The neutral Ca self-interstitial (Ca_i) in CaYPt4In2 (space group P-6m2) (32-atom supercell, elemental reference states) was studied in HSE06 (remark: doubtful: it includes the strain energy of another functional's geometry), where its formation energy equals 0.63 eV.

A neutral Al vacancy (V_Al) (site 1 of 2) in ordered Sc0.4Al0.6N (space group Imm2) (50 atoms/cell) was studied in DD-PBE0 (remark: doubtful), where its theoretical widest gap near the Fermi level equals 1.704 eV.

ordered Pd5Zn0.25Cd0.75 (space group I4/mmm) was studied in MACE-MPA-0 (machine-learned potential), where its volume equals 15.9 Å³/atom.

Co3PdNi2 (11-20) (space group P3m1) (3.8 Å thick) was studied in SOGGA, where its density of states within about 0.2 eV of the Fermi level equals 1.439 states/eV per atom, its spin polarisation near the Fermi level equals -72.35 % and its largest spin moment on one atom equals 2.015 μB.

VCr6 (space group C2/m) was studied in r2SCAN, where its theoretical band gap equals 0.00 eV.

Mn substituting for Co (next to 6 Ge and 3 Hf) in HfCoGe (space group P-62c) (1 in 12) was studied in PBEsol (remark: doubtful), where its net spin moment of the cell equals 1.107 μB.

InGaNAs (space group P3m1) was studied in r2SCAN, where its lattice constant a equals 3.764 Å and its lattice constant c equals 6.177 Å.

Within PBEsol+DMFT, an In-on-Mg substitution (In_Mg) in CaMg2Pd9 (space group P4/mmm) (1-in-4 replacement) is found to have a largest lasting moment of a d shell in the paramagnet of 0.050 μB and a largest instantaneous moment of a d shell of 0.599 μB.

MnHfSb2 (space group P-3m1) was studied in PBEsol, where its elastic constant C12 equals 45.84 GPa, its elastic constant C13 equals 60.65 GPa, its elastic constant C33 equals 129.8 GPa, its elastic constant C44 equals 92.21 GPa, its largest spin moment on one atom equals 3.170 μB and its Poisson's ratio (Hill average) equals 0.238.

A Si-on-Ga substitution (Si_Ga) (site 2 of 4) in ordered GaP0.125As0.875 (space group R3) (1-in-16 replacement) was studied in r2SCAN+D3(BJ)-ATM, where its theoretical gap between filled and empty levels equals 0.000 eV.

Ca3RhGa3Ge2 (space group P-62m) was studied in BEEF-vdW, where its density of states within about 0.2 eV of the Fermi level equals 0.576 states/eV per atom.

Within HSE06, BaScCuSe3 (010) (space group P2_1/m) (4.0 Å thick) is found to have a mean distance to the nearest neighbour of 2.580 Å, a distance between the film's outermost nuclei of 3.074 Å and a shortest distance between two atoms of 2.378 Å.

BaScAuS3 (010) (space group P2_1/m) (9.8 Å thick) was studied in LDA, where its theoretical smallest direct gap equals 1.107 eV.

As substituting for Ge (site 1 of 2) in Y8AuGe5 (space group I-4) (1 in 10) was studied in OFR2 (remark: doubtful: it includes the strain energy of another functional's geometry), where its substitution energy equals -1.22 eV.

Zr3Ta2AlC2 (11-20) (space group P3m1) (4.7 Å thick) was studied in HSE06, where its density of states within about 0.2 eV of the Fermi level equals 0.544 states/eV per atom.

Within HSE06, RaGa2SiSe6 (space group P1) is found to have a theoretical widest gap near the Fermi level of 3.189 eV and a theoretical gap between filled and empty levels of 3.189 eV.

ZnGeO3 (space group Pnma) was studied in rigid-ion Morse (force field), where its volume equals 9.3 Å³/atom.

Within HSE06, the (010) surface of MnFe2Co3 (space group Cmmm) (8.0 Å film) is found to have a work function of 4.37 eV.

ordered InSe0.75S0.25 (space group Pm) was studied in HSE06+D3, where its theoretical smallest direct gap equals 1.352 eV.

Au2SnBi (space group P-6m2) was studied in PET-OMAD-S (machine-learned potential), where its formation energy equals -0.12 eV/atom.

Within MEAM (force field), Cr5Mn (110) (space group C2/m) (10.6 Å thick) is found to have a surface energy of 2.27 J/m2.

Within optB86b-vdW, Ti2RhSi2 (space group P4/mbm) is found to have a density of states within about 0.2 eV of the Fermi level of 0.577 states/eV per atom.

Within HSE06, ordered Hf0.5Zr0.5SnS4 (space group I-4m2) is found to have a volume of 23.5 Å³/atom.

ordered Hf0.5Ti0.5N (001) (space group I4_1/amd) (6.5 Å thick) was studied in r2SCAN, where its work function equals 2.29 eV.

Fe5Pt4Pd (110) (space group P2/m) (9.2 Å thick) was studied in EAM (force field), where its surface energy equals 2.64 J/m2.

Experiment gives PtS2 (P-3m1) an optical gap of 1.6 eV (nanostructure, 1 layer). A two-dimensional structure of PtS2 (space group Pbca) (1-layer-thick film) was studied in HSE06, where its theoretical band gap equals 3.01 eV.

A neutral Ca-on-La antisite (Ca_La) in CaLa6Te8 (space group I4/mmm) (30-atom supercell, elemental reference states) was studied in mBEEF (remark: doubtful: it includes the strain energy of another functional's geometry), where its formation energy equals -0.01 eV.

Within PBEsol, Cs2NaVO4 (010) (space group P2_1/m) (6.1 Å thick) is found to have a surface energy of 0.27 J/m2.

Within AM05, a neutral Nb vacancy (V_Nb) (site 1 of 5) in Nb14MoRh (space group P4/mmm) (32-atom supercell, elemental reference states) (remark: doubtful: it includes the strain energy of another functional's geometry) is found to have a formation energy of 3.46 eV.

Sn substituting for In (site 2 of 2) in In2Al5As5Sb2 (space group Cm) (1 in 6) was studied in r2SCAN+rVV10 (remark: doubtful), where its substitution energy equals 1.34 eV.

Within PBEsol, the (100) surface of Mn2Sn3O8 (space group C2/m) (10.0 Å film) is found to have a work function of 4.39 eV.

Within TPSS, In2Al8N8SbAs (space group P-4) is found to have an electron effective mass of 0.19 m_e.